[AM05] TaSnO4 (Cmmm), external pressure of 3 GPa: average DOS within approximately ±0.2 eV of the Fermi level = 0.282 states/eV per atom
[PBE0] cubic spinel CdIn2O4, +2.25% equibiaxial strain in (110): calculated band gap = 2.85 eV
[HSE06@PBE] BiAsS4 (I41/a): calculated minimum direct energy gap = 1.176 eV
[DFT (PBE)] ordered PbS0.5Se0.5 (R-3m), external pressure of 1.5 GPa: V/N = 27.7 Å^3/atom
[DFT (PBE)] ordered AlP0.5Sb0.5 (R3m), under uniaxial strain of -3% in the [0001] direction, other dimensions fixed: directionally averaged hole effective mass (harmonic mean) = 0.231 m0, ΔE vs. the undeformed cell = 9.362 meV per atom, σ_uniaxial (tensile > 0) = -4.019 GPa
[DFT (PBEsol)] MoPt2Si3 (Pmc21): V/N = 14.5 Å^3/atom [measured: volume 14.57 Å³/atom (293 K, diffraction)]
[optB86b-vdW] MnZn (Pm-3m): calculated band gap = 0.00 eV
[RPBE] cubic RbGeI3: V/N = 46.3 Å^3/atom [measured: volume 43.07 Å³/atom (diffraction)]
[DFT (PBEsol)] PbMgCdSn2S5 (Fmm2), I4mm order with 40% unlike pairs: average DOS within approximately ±0.4 eV of the Fermi level = 0.058 states/eV per atom
[DFT (r2SCAN)] ordered Hf0.5Ti0.5Se2 (Pm) (remark: doubtful: it includes the strain energy of another functional's geometry): ΔE relative to the P21/m ordered structure (50% unlike pairs) = -1.816 meV per atom
[DFT (LDA)] HfVO4 (Pmc21), +0.5% [001] uniaxial strain: average DOS within approximately ±0.4 eV of the Fermi level = 0.299 states/eV per atom, largest on-site spin moment = 0.797 Bohr magnetons
[PBE+D3(BJ)] NaInI4 (P3m1): average DOS within approximately ±0.2 eV of the Fermi level = 0.555 states/eV per atom, VRH shear modulus G = 2.80 GPa, Young's modulus (Voigt–Reuss–Hill average) = 8.05 GPa, c11 = 24.79 GPa, c12 = 20.72 GPa, c13 = 18.27 GPa
[DFT (LDA)] MoAg (R-3m): E_form = 0.46 eV atom⁻¹
[HSE06@PBE] ordered W0.5Mo0.5Se2, sheet: EA = 3.28 eV
[DFT (r2SCAN)] SrCaGaTaO6 (I-4), +3.6% biaxial (001) strain at constant perpendicular cell length (remark: doubtful): directionally averaged hole effective mass (harmonic mean) = 1.827 m0
[PBE+U] Mn2SeSO8 (Amm2), +2% equibiaxial strain in (001): magnetization M = 0.83 μ_B/atom